Computed values

CSe2 [Pnma] was studied in rVV10, where its heat of formation equals 0.66 eV atom⁻¹.
RuCoNi2Si8 [R-3m] was studied in MACE-MPA-0 (machine-learned potential), where its mean atomic volume equals 13.7 Å3/atom.
Within DFT (r2SCAN), AgZnIn2 [R-3m] (biaxial ε∥ = +2.4%, (0001) plane) is found to have a mean atomic volume of 21.2 Å3/atom.
Within DFT (PBEsol), Co3Al2 [P4/mmm] (biaxial ε∥ = +1%, (001) plane) is found to have a lattice parameter a of 2.828 Å, a cell length c of 13.99 Å, a ρ_calc of 6.849 g/cm^3, an average nearest-neighbor distance ⟨dNN⟩ of 2.435 Å, a distance from aluminum to the closest atom in its first coordination shell of 2.444 Å and a d_max from Al to its first coordination shell of 2.452 Å.
FrAgSnCl2F4 [C2] (biaxial ε∥ = +0.8%, (001) plane) was studied in HSE06+BSE, where its Eb^exc of the direct-exciton ground state equals 2.087 eV.
Within DFT (r2SCAN), MoW2C [Cmcm] is found to have a calculated E_gap of 0.00 eV.
Within DFT (r2SCAN), Zn2GeO4 [I-42d] (at 2.5 GPa) is found to have a mean atomic volume of 11.9 Å3/atom. Experiment gives Zn2GeO4 (R-3) at ambient pressure a volume of 13.41 Å³/atom (diffraction).
Within optB88-vdW, Hf2Rh2GaAl [P-6m2] is found to have a near-Fermi-level density of states (DOS, window half-width ≈ 0.2 eV) of 0.715 states/eV per atom.
Within rev-vdW-DF2, CrSCl [Pmmn] is found to have a lattice parameter a of 3.427 Å, a b-axis lattice constant of 4.728 Å, a cell length c of 7.320 Å, a ρ_calc of 3.346 g/cm^3, an average nearest-neighbor distance ⟨dNN⟩ of 2.363 Å and a distance from chlorine to the closest atom in its first coordination shell of 2.360 Å.
Cs3Ag2I [P4/mmm] was studied in DFT (PBEsol), where its shear modulus (VRH average) equals 6.55 GPa, its Young's modulus (Voigt–Reuss–Hill average) equals 16.20 GPa, its c11 equals 18.60 GPa, its c12 equals 6.64 GPa and its c13 equals 6.87 GPa.
θ-Al2Cu (biaxial ε∥ = -2.4%, (100) plane) was studied in r²SCAN+D3(BJ), where its mean atomic volume equals 13.7 Å3/atom. In the lab, unstrained Al2Cu (I4/mcm) shows a volume of 14.96 Å³/atom (diffraction).
Within DD-r²SCANH, CsCdCoH6 [P312] (at 6 GPa) (remark: doubtful: the k-points may have missed a band edge, or a crossing of bands) is found to have a calculated E_gap of 4.19 eV.
Within PET-OMat-S (machine-learned potential), CaTlInPbI6 [R3] is found to have a c44 of 6.71 GPa, a Hill-averaged Poisson ratio of 0.377, a polycrystalline longitudinal sound velocity of 2.054 km s⁻¹, an aggregate shear-wave velocity VS of 0.912 km s⁻¹ and a Debye temperature (elastic) of 85.30 K.
Hf3Si3N8 [R3] (biaxial ε∥ = +4.5%, (0001) plane) was studied in MS2 (remark: doubtful), where its harmonic average of the effective mass of holes over crystal directions equals 2.260 mₑ.
Within DFT (PBEsol), Ruddlesden-Popper Sr2TiO4 [I4/mmm] is found to have a calculated lowest direct band-gap energy E_dir of 2.146 eV.
MgHg2SSe2 [P3m1] was studied in PBEsol+D3(BJ), where its near-Fermi-level density of states (DOS, window half-width ≈ 0.2 eV) equals 0.384 states/eV per atom.